First-principles data

* Pb2MnTeO6 [Fm-3m]: HSE12 (remark: not the ground state) computed electronic band gap 3.06 eV
* NaYSeTe [R3m, No. 160]: revPBE0 computed electronic band gap 2.81 eV
* HfWVN3 [Imm2, No. 44]: DFT (LDA) computed electronic band gap 0.00 eV
* wolframite-type magnesium molybdate, (001) plane strained biaxially by -3.6%, remaining dimensions unchanged: HISS computed electronic band gap 4.70 eV [observed: MgMoO4 (C2/m): optical gap = 4.97 eV (the energy at which the edge's Urbach tails converge, from 100 to 500 K, by optical absorption, on a single crystal)]
* Pb3HgSe2Te2 [P3m1, No. 156]: MS2 computed electronic band gap 0.64 eV
* In2Al2PSb3 [P3m1, No. 156], with the lattice vectors of In2Ga2PSb3: DFT-r2SCAN (remark: doubtful: the gap is so narrow that the bands may be crossed or inverted) computed electronic band gap 0.02 eV
* Ti2Ru3Al [P4/mmm]: mBEEF computed electronic band gap 0.00 eV
* Hf4Cr [I4/m, No. 87]: DFT-PBEsol computed electronic band gap 0.00 eV
* CsTlInNbTe4 [I222, No. 23]: DFT (LDA) computed electronic band gap 1.22 eV
* TiCuAl [P4/nmm, No. 129]: HISS computed electronic band gap 0.00 eV
* SrCaO2 [P-4m2]: DFT-HSE06 computed electronic band gap 3.91 eV
* aluminum vanadate [Cmcm, No. 63]: evGW0@r2SCAN computed electronic band gap 6.12 eV
* Ba3CaN2O [P4/mmm]: DFT-HSE06 computed electronic band gap 0.00 eV
* Zr4N3 [I4/mmm]: OFR2 computed electronic band gap 0.00 eV
* AgZnVS2O2 [C2, No. 5]: B3PW91 computed electronic band gap 2.61 eV
* 4H-zinc sulfide, ε_[11-20] = -1%, uniaxial: HSE12 computed electronic band gap 3.77 eV [observed: unstrained ZnS (4H, P63mc): band gap = 3.85 eV]